Simulation summary

AM05+U gives half-Heusler DyPtBi a density of states within about 0.2 eV of the Fermi energy of 2.551 states/eV per atom, a mean Fermi velocity ⟨v_F⟩ of 0.441 10⁵ m/s, a spin polarization near E_F of -94.76 % and a largest atomic spin magnetic moment of 4.832 Bohr magnetons.

rVV10 predicts that hexagonal Al2NBr in P-6m2 has a density of states within about 0.2 eV of the Fermi energy of 0.063 states/eV per atom.

DFT-r2SCAN predicts that B2 rhodium aluminide has a density of states within about 0.2 eV of the Fermi energy of 0.242 states/eV per atom, a mean Fermi velocity ⟨v_F⟩ of 6.126 10⁵ m/s and a T_m of 2671 K. Experiment gives it a melting point of 2333 K (phase-diagram study by thermal analysis).

DFT-PBEsol predicts that rhombohedral TiBiFe2O6 in R3 (+3% equibiaxial strain in (0001)) (remark: doubtful: the average over energy may be far from the value at the Fermi level itself, and can even change the other way) has a density of states within about 0.2 eV of the Fermi energy of 0.745 states/eV per atom.

DFT (LDA) gives hexagonal Au2Al in P6_3/mmc a density of states within about 0.2 eV of the Fermi energy of 0.240 states/eV per atom.

DFT-r2SCAN predicts that L12 La3In (+1% equibiaxial strain in (110)) has a density of states within about 0.2 eV of the Fermi energy of 1.385 states/eV per atom, an energy difference ΔE with respect to the unstrained lattice of 1.454 meV atom⁻¹ and a half-trace of the in-plane stress tensor (compression negative) of 0.704 GPa.

rSCAN gives hexagonal CdSiO2 in P-6m2 a density of states within about 0.2 eV of the Fermi energy of 0.046 states/eV per atom.

DFT-PBEsol predicts that Ti2Nb3CN4 in Immm (+2.4% biaxial strain in the (010) plane) has a density of states within about 0.2 eV of the Fermi energy of 0.424 states/eV per atom and a half-trace of the in-plane stress tensor (compression negative) of 14.10 GPa.

DFT-PBE gives tetragonal FePt2Ni in P4/mmm a density of states within about 0.2 eV of the Fermi energy of 0.862 states/eV per atom, a spin polarization near E_F of -54.02 % and a largest atomic spin magnetic moment of 3.185 Bohr magnetons.

DFT-PBE predicts that orthorhombic TaTiWMo in Pmmn (+3% uniaxial deformation along [100], cell otherwise fixed) has a density of states within about 0.2 eV of the Fermi energy of 1.032 states/eV per atom.

DFT-PBE gives cubic Fe3Sn in Fm-3m a density of states within about 0.2 eV of the Fermi energy of 0.897 states/eV per atom, a mean Fermi velocity ⟨v_F⟩ of 3.267 10⁵ m/s, a spin polarization near E_F of -45.29 %, a largest atomic spin magnetic moment of 2.598 Bohr magnetons, a Voigt–Reuss–Hill shear modulus of 39.15 GPa and an aggregate Young's modulus Y (VRH) of 107.7 GPa. Experimentally, Fe3Sn (D0_19, P63/mmc) has an ordered moment of 2.27 μB (for Fe, 77 K).

AM05 gives orthorhombic tungsten phosphide in Pnma (using the FeP cell parameters) a density of states within about 0.2 eV of the Fermi energy of 0.313 states/eV per atom.